K2TeO3 (P-3): theory against experiment

### Lattice constant a
| source | value | notes |
|---|---|---|
| PBEsol | 6.283 Å | calculated |
| r2SCAN | 6.292 Å | calculated |
| experiment | 6.279 Å | diffraction |

### Volume
| source | value | notes |
|---|---|---|
| HSE06 | 20.65 Å³/atom | calculated |
| PBEsol | 19.88 Å³/atom | calculated |
| MACE-MPA-0 (machine-learned potential) | 21.13 Å³/atom | calculated |
| SCAN | 19.83 Å³/atom | calculated |
| r²SCAN+rVV10 | 19.52 Å³/atom | calculated |
| r²SCANh | 20.01 Å³/atom | calculated |
| r2SCAN | 20.12 Å³/atom | calculated |
| PBE | 21.37 Å³/atom | calculated |
| PET-OMat-S+D3(BJ) (machine-learned potential) | 20.08 Å³/atom | calculated |
| experiment | 20.11 Å³/atom | diffraction |

### Lattice constant c
| source | value | notes |
|---|---|---|
| r2SCAN | 7.032 Å | calculated |
| PBEsol | 6.976 Å | calculated |
| experiment | 7.069 Å | diffraction |